{"formula": "SrLaAsSe", "sg": "R3m", "case": "Bi substituting for Se, 1 in 7", "xc": "optB88-vdW", "remark": "doubtful", "total magnetization of the cell [Bohr magnetons]": 0.300, "largest atomic spin magnetic moment [Bohr magnetons]": 0.059}
{"formula": "Mg₃BN₃", "sg": "P4/mmm", "case": "silicon on the boron site, 1 of 8 replaced", "xc": "HSE06", "calculated largest gap near EF [eV]": 0.644, "calculated HOMO-LUMO gap [eV]": 0.000, "total magnetization of the cell [Bohr magnetons]": 1, "largest atomic spin magnetic moment [Bohr magnetons]": 0.105}
{"formula": "YbH₂O₂Cl(010) surface", "sg": "P2₁/m", "case": "5.3 Å thick layer", "xc": "HSE06", "remark": "doubtful; 4f levels left out", "calculated band gap [eV]": 5.83}
{"formula": "Ir₃CoLa₂", "sg": "R3̄m", "xc": "PBEsol", "ΔHf [eV atom⁻¹]": -0.55}
{"formula": "Al5P2Sb3", "sg": "I-4m2", "case": "O substituting for P, 1 in 10", "xc": "r2SCAN", "total magnetization of the cell [Bohr magnetons]": 1}
{"formula": "delafossite CuAlO2", "sg": "R-3m", "case": "Pt substituting for Al, 1 in 16", "xc": "LDA", "total magnetization of the cell [Bohr magnetons]": 1, "largest atomic spin magnetic moment [Bohr magnetons]": 0.462}
{"formula": "SnHf₂Se₅Te", "sg": "Cm", "case": "sheet, number of layers: 1", "xc": "MS-PBEl", "remark": "doubtful", "VBM depth below vacuum [eV]": 5.36}
{"formula": "Al₂MgS₄", "sg": "I4̄2m", "xc": "PET-OMat-S+D3(BJ) (machine-learned potential)", "ΔHf [eV atom⁻¹]": -1.27}
{"formula": "PtTeSe4", "sg": "P-1", "xc": "rVV10", "lowest optical-branch frequency at the BZ center (negative for an imaginary mode) [cm^-1]": 67.00}
{"formula": "pyrite-type RuS2", "sg": "Pa-3", "xc": "PBEsol", "ΔHf [eV atom⁻¹]": -0.72, "experiment": "formation enthalpy = -206 kJ/mol"}
{"formula": "Rh₂TiSi", "sg": "I4/mmm", "xc": "PBEsol", "cell volume per atom [Å^3/atom]": 13.4}
{"formula": "tungstenite (WS₂)", "sg": "P6₃/mmc", "case": "tellurium on the tungsten site, 1 of 8 replaced", "xc": "HSE06+D3(BJ)", "ΔE_sub [eV]": 6.75}
{"formula": "Bi₃In₄Au₃(112̄0) surface", "sg": "P3m1", "case": "4.4 Å thick layer", "xc": "HSE12", "VBM depth below vacuum [eV]": 4.25}
{"formula": "ordered MgSe₀.₇₅S₀.₂₅", "sg": "P4̄3m", "xc": "PBEsol", "cell volume per atom [Å^3/atom]": 25.2}
{"formula": "ordered Cd₀.₂₅Hg₀.₇₅Te", "sg": "P4̄m2", "case": "gold on the mercury site (site 2 of 2), 1 of 12 replaced", "xc": "r²SCAN+SOC", "remark": "doubtful: it includes the strain energy of another functional's geometry", "ΔE_sub [eV]": 0.63}
{"formula": "ordered PbSe₀.₄Te₀.₆(112̄0) surface", "sg": "R3̄m", "case": "4.5 Å thick layer", "xc": "PBEsol", "VBM depth below vacuum [eV]": 4.72}
{"formula": "BiLi₂RbCl₆(112̄0) surface", "sg": "R3̄", "case": "9.9 Å thick layer", "xc": "r2SCAN", "surface energy σ [J m⁻²]": 0.20}
{"formula": "SiBiTe₃", "case": "neutral tellurium-on-bismuth antisite defect in a sheet, 30-atom host supercell", "xc": "optB86b-vdW", "vacuum work function [eV]": 4.39}
{"formula": "Ga₂Mn₂Cu₂Se₅S", "sg": "P1", "xc": "r2SCAN", "remark": "not the ground state", "magnetization M [Bohr magnetons per atom]": 0.83}
{"formula": "Al₄CuNiCo₂", "sg": "Amm2", "case": "neutral copper-on-nickel antisite defect, 32-atom host supercell", "xc": "r2SCAN", "average nearest-neighbor outward relaxation at the defect site [Å]": 0.016, "largest displacement of a host atom [Å]": 0.033}
{"formula": "CuYSe₂", "sg": "P3m1", "case": "neutral selenium vacancy (4-fold site), 36-atom host supercell", "xc": "DD-RSH-CAM", "remark": "doubtful", "calculated HOMO-LUMO gap [eV]": 2.201}
{"formula": "GeTe", "case": "neutral Ge-on-Te antisite in a sheet, 36-atom cell", "xc": "r2SCAN", "vacuum work function [eV]": 4.61}
{"formula": "Au₂PtY(100) surface", "sg": "I4/mmm", "case": "4.1 Å thick layer", "xc": "SevenNet-0 (machine-learned potential)", "surface energy σ [J m⁻²]": 1.00}
{"formula": "Bi₂S₂Se", "sg": "R3̄m", "case": "sheet, thickness of 2 layers", "xc": "N12-SX", "EA [eV]": 4.95}